Simulation summary

According to GGA-PBEsol, cubic Ba2BiTaO6 (Fm-3m) has a density of 7.988 g/cm³, a mean distance to the nearest neighbour of 2.229 Å, a lattice constant a of 8.584 Å and a shortest distance from Bi to another atom of 2.306 Å.
According to r2SCAN+D3(BJ), C₁₀H₆As₄O₄ (Fmmm) (under biaxial strain of -1.2% in the (001) plane) has a longest distance from H to its first shell of neighbours of 1.076 Å.
At the HSE level, BaPbAl₄S₈ (P422) (under biaxial strain of +3% in the (100) plane) shows a lattice constant c of 6.086 Å, a density of 3.305 g/cm³, a mean distance to the nearest neighbour of 2.397 Å, a shortest distance from Al to its first shell of neighbours of 2.260 Å, a longest distance from Al to its first shell of neighbours of 2.291 Å and a strain normal to the (100) plane of -1.881 %.
According to r²SCAN, magnesium antimonate (P-31m) has a computed smallest direct gap of 3.139 eV. When MgSb2O6 (P42/mnm) is measured, the optical gap is 4.3 eV (powder, optical).
At the WC level, Hg₂Zn₄SeTe₅ (P3m1) shows an energy of formation of -0.3 eV per atom.
According to GLLB-SC, α-cristobalite SiO2 (P41212) has a computed band gap of 9.8 eV. When SiO2 (quartz, P3121) is measured, the band gap is 9.0 eV (approximate).
At the HSE06+D3 level, LiAg₂PCl₆ (R3) (-3% (0001) biaxial strain, out-of-plane dimension fixed) shows a computed smallest direct gap of 4.437 eV, an energy relative to the unstrained cell of 5.453 meV/atom and a mean in-plane stress, positive in tension of -0.813 GPa.
According to rMS-RPBEl, Fe₈Al₂Si (C2/m) (alternating spin-up and spin-down (010) planes) has a density of states within about 0.4 eV of the Fermi level of 0.945 states/eV per atom and a largest spin moment on one atom of 1.883 μB.
According to HSE, SrMg₆Al₂ (P4/mmm) has a computed band gap of 0.0 eV.
At the r²SCAN level, NaLi2LaP2 (P-3m1) shows a hole mass (harmonic mean over directions) of 0.483 m_e.
At the LDA level, a 2D sheet of ScAlCl₆ (strained +3% along both in-plane axes) shows a mean electron mass of 1.53 electron masses.
According to r²SCAN, baddeleyite-type titanium dioxide (P2₁/c) (+1% uniaxial deformation along [010]) has a computed band gap of 2.6 eV. Experimentally, unstrained TiO2 (anatase, I41/amd) has a band gap of 3.2 eV (bulk value).